DFT-LDA gives Rb2SbF5 (space group No. 63) (remark: doubtful: it includes the strain energy of another functional's geometry) a formation energy of -2.81 eV atom⁻¹.
SevenNet-0 (machine-learned potential) gives ZnK2Cs2P2 (space group No. 166) a volume per atom of 41.5 A^3/atom.
HSE predicts that ZrNi2Cu (space group I4/mmm) has a calculated energy band gap of 0.00 eV.
DFT-LDA predicts that W3Nb (space group Pm-3n) has a calculated energy band gap of 0.00 eV.
MACE-MPA-0 (machine-learned potential) gives ordered In0.6Al0.4As (space group No. 160) a lowest Γ-point phonon frequency excluding acoustic modes (imaginary reported as negative) of 32.22 cm-1.
r2SCANh gives ordered Sn0.25Si0.75 (space group No. 156) (uniaxially strained by -2% along [0001]) (remark: doubtful) a calculated energy band gap of 0.58 eV.
optPBE-vdW predicts that Zr2Hf2N3 (space group No. 139) (with the lattice vectors of Hf2Nb2N3) has an electronic density of states near the Fermi level (within about 0.2 eV) of 0.491 states/eV per atom.
r²SCAN predicts that ordered Mg0.4Hg0.6Se0.6Te0.4 (space group No. 160) (+1.5% (0001) biaxial strain) has a strain-induced change in total energy of 3.301 meV per atom and a mean in-plane normal stress in the tension-positive convention of 1.131 GPa.
DFT-LDA predicts that Cd2Cs2SPo2 (space group No. 12) (uniaxially strained by +1% along [001]) has a volume per atom of 37.0 A^3/atom.
HSE predicts that MnK2Cl4Br2 (space group No. 139) has a highest spin magnetic moment among all atomic sites of 3.321 μ_B.
GGA-PBEsol predicts that ordered Mg0.25Hg0.75S (space group No. 12) (remark: doubtful) has an average ε∞ of 11.66 and a mean long-wavelength refractive index of 3.414.
r²SCAN predicts that Be6Te5O (space group P31m) has a polycrystalline longitudinal sound velocity of 5.154 km s⁻¹, a vt (polycrystal) of 3.077 km s⁻¹ and a Debye temperature from elastic constants of 378.2 K.
vdW-DF2 gives Ag2CaSe2 (space group No. 164) (remark: without LO-TO splitting) a maximum zone-center phonon frequency (no LO-TO splitting) of 168 cm-1.
SG4 gives AlNi2Mg (space group No. 225) an electronic density of states near the Fermi level (within about 0.2 eV) of 0.569 states/eV per atom and an average Fermi velocity of 5.576 10⁵ m/s.
HSE06+D3(BJ) gives CeHCl2 (space group No. 194) a formation energy of -2.14 eV atom⁻¹.
HSE gives Co2C (space group No. 58) (-1.5% (001) biaxial strain) a lowest Γ-point phonon frequency excluding acoustic modes (imaginary reported as negative) of 155.5 cm-1.
GW (G₀W₀@PBE) predicts that ordered Sc0.5Al0.5N (space group No. 115) (under an applied pressure of 4.5 GPa) has a calculated direct band gap of 4.209 eV.
HSE predicts that Pt3Zr3GeSi2 (space group No. 44) has a Γ-point frequency of the computational cell's topmost phonon branch of 324.4 cm-1.
TM predicts that Pt3YP (space group No. 99) has a volume per atom of 17.1 A^3/atom.
r²SCAN gives Al2CuPt (space group No. 187) a lowest Γ-point phonon frequency excluding acoustic modes (imaginary reported as negative) of 83.08 cm-1, a phonon-limited in-plane resistivity ρab at 300 K of 20.44 μΩ·cm, a c-axis ρe-ph at 300 K of 8.456 μΩ·cm, an electron-phonon coupling strength λ of 0.494 and an electron mean free path λ (300 K) of 9.471 nm.
HSE06+D3(BJ) predicts that rhombohedral Bi2Te3 (uniaxially strained by -3% along [11-20]) has a volume per atom of 32.0 A^3/atom. As measured, unstrained Bi2Te3 (R-3m) has a volume of 33.95 Å³/atom (diffraction).
rSCAN gives ZnCa2O3 (space group No. 36) a calculated energy band gap of 2.98 eV.
r2SCAN+SOC predicts that ZnFe2MnN (space group No. 123) has a net magnetization of 1.62 μ_B/atom.
MACE-MPA-0 (machine-learned potential) predicts that Ga3Cu6SrBa2 (space group No. 12) has a K0 of 45 GPa.